Computed values

| Compound | Space group | Method | Theoretical E_gap [eV] | measured |
|---|---|---|---|---|
| TiI2F2 | I4/mmm | HSE06 | 0.72 | - |
| rhombohedral BaPb2I6 | R-3, No. 148 | HSE06 | 3.72 | - |
| rhombohedral hydrogen silsesquioxane | R-3, No. 148 | r2SCAN+rVV10 | 6.82 | - |
| H2IClO5 | Cm | r2SCAN+D4 | 2.07 | - |
| Ag5AsSe4I2 | Amm2 | HSE06 | 1.12 | - |
| LaCI | C2/m | HSE06 | 0.00 | band gap = 0 eV (a metal, no gap) |
| defect chalcopyrite cadmium thiogallate | - | HSE06 | 3.25 | band gap = 3.44 eV |
| half-Heusler LiAlSn | F-43m | HSE06 | 0.47 | - |
| tetragonal PbCuSeF | P4/nmm, No. 129 | DD-r2SCANH with spin-orbit coupling | 1.42 | - |
| trigonal HfPS2 | P-3m1, No. 164 | HSE06 | 0.49 | - |
| triclinic LiNb3Br4 | P-1, No. 2 | HSE06 | 1.85 | - |
| triclinic gallium phosphate | P1, No. 1 | r2SCAN | 5.44 | GaPO4 (P3121): band gap = 7.1 eV |
| orthorhombic silver hydrosulfide | Fdd2, No. 43 | HSE06 | 3.02 | - |
| Tl2Hf(BO3)2 | R-3m | DD-r2SCANH with spin-orbit coupling | 5.51 | - |
| hexagonal ordered HfBr1.5Cl1.5 | P-62m, No. 189 | r2SCAN+rVV10 | 0.00 | - |
| orthorhombic Rb2Mn3Cl12 | Fmmm, No. 69 | PBE | 0.00 | - |